Simulation summary

WC run on trigonal Pb₃SnS₂Te₂ [P3m1], pressurized to 6 GPa finished: volume = 25.9 Å³ per atom
Stillinger-Weber (force field) run on Zn7S4TeSe2 [Cm] finished: volume = 22.1 Å³ per atom
MS-B86bl run on tetragonal Cr₂Mn₃Al [P4/mmm] finished: volume = 11.2 Å³ per atom
DFT-LDA run on cubic VMo [Pm3̄m], superlattice with 1/1 periodicity finished: volume = 13.7 Å³ per atom
DFT (PBEsol) run on rhombohedral Tl₂SnPbBr₆ [R3] finished: volume = 36.8 Å³ per atom
SOGGA run on orthorhombic BaMgS₂ [Cmcm] finished: volume = 25.2 Å³ per atom
r2SCAN+rVV10 run on triclinic SnPb₂O₄ [P1] finished: volume = 17.6 Å³ per atom
r2SCAN+rVV10 run on trigonal Zr₃S₅Te [P31m] finished: volume = 24.9 Å³ per atom
vdW-DF run on sulvanite-type copper niobium sulfide finished: volume = 22.4 Å³ per atom; vs experimental value: volume = 20.80 Å³/atom (294 K, diffraction)
r2SCAN meta-GGA run on monoclinic Sn₇C [Pm] finished: volume = 29.7 Å³ per atom
HSE06 hybrid DFT run on B20 PtAl finished: volume = 14.5 Å³ per atom
r2SCAN0+SOC run on trigonal CdBe₇S₅Se₃ [P3m1] finished: volume = 16.5 Å³ per atom
EAM (force field) run on cubic Fe₇Ni [Im3̄m] finished: volume = 11.7 Å³ per atom
PET-OMat-S (machine-learned potential) run on rhombohedral Ba₃Sb₂O₈ [R3̄m] finished: volume = 18.3 Å³ per atom
rVV10 run on monoclinic ZrTe₂S [P2₁/m] finished: volume = 26.7 Å³ per atom
PET-OMat-S (machine-learned potential) run on cubic MoCu₂ [Fd3̄m] finished: volume = 12.9 Å³ per atom